r2SCAN+rVV10 predicts that PtOF$_2$ [Pnnm] has a net magnetic moment μ of 0.00 μB per atom. r²SCAN predicts that Pd$_2$NiCo [Fm$\bar{3}$m] has a theoretical density of 10.38 g/cm³, an energy above the convex hull of competing phases of 62 meV atom⁻¹, a cohesive energy of 4.36 eV atom⁻¹ and an electronic density of states at the Fermi level N(E$_F$) of 0.71 per eV per atom. r2SCAN+rVV10 predicts that the (100) facet of PdTe$_2$O$_5$ [C2/c] has a surface energy of 0.34 J m⁻². r²SCAN gives CsTe$_3$I [P2/c] a computed E$_g$^dir of 1.84 eV. r2SCAN+U gives Mn$_2$O$_5$P [C2/c] a theoretical density of 3.97 g/cm³. r²SCAN predicts that Ca2MoCu [Cmcm] has a volume per atom of 27.0 Å³ per atom. PBEsol gives Rh$_4$Fe$_2$Ti$_2$LiGe$_3$ [P$\bar{3}$m1] a theoretical density of 9.18 g/cm³, an energy above the convex hull of competing phases of 28 meV atom⁻¹ and an electronic density of states at the Fermi level N(E$_F$) of 0.46 per eV per atom. When MnRb2Cl4 (I4/mmm) is measured, the density is 2.96 g/cm³ (K2NiF4 type, pycnometry). r2SCAN+U+rVV10 gives MnRb$_2$Cl$_4$ [I4/mmm] a theoretical density of 3.02 g/cm³ and an energy above the convex hull of competing phases of -3 meV atom⁻¹. r²SCAN gives ZrBi$_2$CaS$_6$ [P2$_1$/m] a volume per atom of 22.9 Å³ per atom. r2SCAN+rVV10 predicts that NbAuSe$_4$ [C2/m] has a theoretical density of 7.22 g/cm³, an energy above the convex hull of competing phases of 17 meV atom⁻¹, a cohesive energy of 4.11 eV atom⁻¹ and an electronic density of states at the Fermi level N(E$_F$) of 0.10 per eV per atom. r²SCAN gives VTaTi$_2$N$_6$ [P$\bar{4}$m2] a max. atomic moment of 1.43 μ_B and a ferromagnetic stabilization energy relative to the lowest competing magnetic order of -105 meV per magnetic atom. r2SCAN+rVV10 predicts that CuTaWO7 [P21/c] has a max. atomic moment of 0.96 μ_B, a magnetization of 0.00 T and a ferromagnetic stabilization energy relative to the lowest competing magnetic order of -66 meV per magnetic atom. r²SCAN predicts that Mo3B2 [P4/mbm] has a net magnetic moment μ of 0.00 μB per atom. r2SCAN+U gives KCu2O2 [Cmcm] a theoretical density of 4.64 g/cm³ and an energy above the convex hull of competing phases of -7 meV atom⁻¹. r²SCAN predicts that SnCa$_7$O$_8$ [R3m] (NM calculation) has a computed band gap of 2.27 eV. r²SCAN gives Nb$_2$TaC$_3$ [P6$_3$/mmc] a modulus of rigidity (G) of 216 GPa and a Young's modulus E of 530 GPa. r2SCAN+DMFT at 600 K with a fixed double counting gives Hf6CrMn3Ga2N2 [Ima2] a DMFT magnetic-ion character of the band-edge states (lesser of the two edge values, 0 if there is no gap or a broad band defines it) of 0.00 %. PBEsol+DMFT at 600 K with a fixed double counting, paramagnetic predicts that Rh$_2$V$_3$ [I4/mmm] (double counting: fixed, bands: pbesol, kelvin: 600) has a paramagnetic DMFT band gap of 0.0 eV, a DMFT mass enhancement of 1.36, a Sommerfeld coefficient γ per formula unit from DMFT of 16.3 mJ/(mol K²), a max. long-lived local moment m$_z$ (DMFT, PM phase) of 0.53 μ_B and a max. local √⟨m_z²⟩ (DMFT) of 2.02 μ_B. In the lab, MoS2 (P63/mmc) shows a cohesive energy of 5.13 eV per atom (heats of formation). In the lab, MoS2 (molybdenite, P63/mmc) shows a density of 4.998 g/cm³ (299 K). r2SCAN+rVV10 gives 1T'''-MoS$_2$ a theoretical density of 4.79 g/cm³ and a cohesive energy of 4.85 eV atom⁻¹. r2SCAN+U+rVV10 predicts that CoCuBi$_2$O$_6$ [Pnma] has a net magnetic moment μ of 0.00 μB per atom. r²SCAN gives Ni$_3$TcMo$_2$Si$_3$ [Pnma] (remark: the magnetic order is undecided) a max. atomic moment of 0.27 μ_B, a magnetization of 0.00 T, an unsigned degree of spin polarisation at E$_F$ of 0.00 % and a ferromagnetic stabilization energy relative to the lowest competing magnetic order of -3 meV per magnetic atom. Measurements on CaSe (Fm-3m) find a cohesive energy of 776 kJ/mol (heats of formation). Measurements on CaSe (cubic, Fm-3m) find a density of 3.8 g/cm³ (298 K). r²SCAN predicts that CaSe [P6$_3$/mmc] has a theoretical density of 3.10 g/cm³ and a cohesive energy of 4.48 eV atom⁻¹. r²SCAN gives the (10$\bar{3}$) facet of Mn$_3$Cr$_2$H$_5$ [C2/m] a surface energy of 1.41 J m⁻². r2SCAN+rVV10 predicts that Fe$_2$AgLiTe$_4$ [I$\bar{4}$] has a bulk modulus of 38 GPa. PET-OMat, harmonic, on a structure that the potential relaxed and DFT didn't predicts that Al$_3$Er$_2$N$_5$ [Pmn2$_1$] has a minimum optical mode frequency at Γ from a machine-learning force field (MLFF, imaginary modes negative) of 24 cm⁻¹, a maximum phonon frequency at Γ from a machine-learned interatomic potential (no NAC) of 848 cm⁻¹, a minimum phonon frequency over cell-doubling q-points with a machine-learned interatomic potential (negative values denote imaginary frequencies) of 10 cm⁻¹, a frequency of the most unstable phonon mode with a machine-learned interatomic potential (negative, or 0 if all modes are stable) of 0 cm⁻¹, a maximum phonon frequency (machine-learning potential) of 848 cm⁻¹ and a ⟨ω$_{ph}$⟩ (ML potential) of 407 cm⁻¹. When InVO4 (Cmcm) is measured, the volume is 13.53 Å³/atom (diffraction). r²SCAN predicts that wolframite-type InVO4 [P2/c] has a volume per atom of 11.0 Å³ per atom. As measured, RuSrO3 (orthorhombic perovskite, Pnma) has a bulk modulus of 192 GPa (powder, 300 K, high-pressure XRD equation of state). r²SCAN gives RuSrO$_3$ [P6$_3$/mmc] a bulk modulus of 133 GPa. r²SCAN gives Cu5InO4 [Pbcn] an enthalpy of formation of -0.79 eV atom⁻¹. r2SCAN+rVV10 gives Cu$_3$BiO$_4$ [P2$_1$/m] a max. atomic moment of 0.58 μ_B, a magnetization of 0.00 T and a ferromagnetic stabilization energy relative to the lowest competing magnetic order of -55 meV per magnetic atom. r2SCAN+rVV10 predicts that MnLi$_2$S$_2$ [I4/mmm] has a max. atomic moment of 4.04 μ_B, a magnetization of 0.00 T and a ferromagnetic stabilization energy relative to the lowest competing magnetic order of -28 meV per magnetic atom. r²SCAN predicts that WZrN$_2$ [Pnma] has a computed band gap of 0.00 eV. r²SCAN gives Be$_{36}$VTa$_8$Mg$_2$C$_{28}$ [P4/mmm] a bulk modulus of 221 GPa.